TASK gives HgPb2Mg3S6 (space group P3m1, #156) a calculated smallest valence-to-conduction band gap at the same k-point of 2.226 eV.

GGA-PBEsol gives Tl2KCsO2 (space group Cm, #8) a formation enthalpy of -0.97 eV/atom.

HSE predicts that NiVTi2 (space group P4/mmm, #123) has a lowest optical-branch frequency at the BZ center (negative for an imaginary mode) of 164.1 cm⁻¹.

rev-vdW-DF2 gives GaHgI (space group P3m1, #156) (remark: without LO-TO splitting) a highest phonon wavenumber at q = 0 (without LO–TO splitting) of 93 cm⁻¹.

PET-MAD-S 1.6 (machine-learned potential) predicts that Cu6AgSi (space group P-6m2, #187) has a formation enthalpy of 0.03 eV/atom.

HSE gives Ta3Hg (space group Pm-3n) a formation enthalpy of 0.22 eV/atom.

HSE gives CuRh2Hf (space group P4/mmm, #123) a DOS within ~0.2 eV of E_F of 0.458 states/eV per atom, a Fermi-surface average of v_F of 5.002 10⁵ m/s, a G_H of 92.01 GPa, a Young's modulus (Voigt–Reuss–Hill average) of 240.0 GPa, an elastic stiffness constant C11 of 293.1 GPa and an elastic stiffness constant C12 of 141.4 GPa.

LDA gives CdLiAs (space group R-3m, #166) (remark: doubtful: it includes the strain energy of another functional's geometry) a formation enthalpy of -0.29 eV/atom.

r²SCAN predicts that AlWO4 (space group Cmmm, #65) has a V/N of 9.9 Å3/atom. When AlWO4 (C2/m) is measured, the volume is 9.78 Å³/atom (diffraction).

SCAN+rVV10 gives SnCoF6 (space group R-3, #148) a largest single-site spin moment (m_max) of 2.789 Bohr magnetons.

HSE gives Al5InP6 (space group R3, #146) a calculated smallest valence-to-conduction band gap at the same k-point of 2.933 eV.

MACE-MPA-0+D3(BJ) (machine-learned potential) predicts that Sr4NBiO (space group I4mm) has a lowest optical-branch frequency at the BZ center (negative for an imaginary mode) of -91.96 cm⁻¹.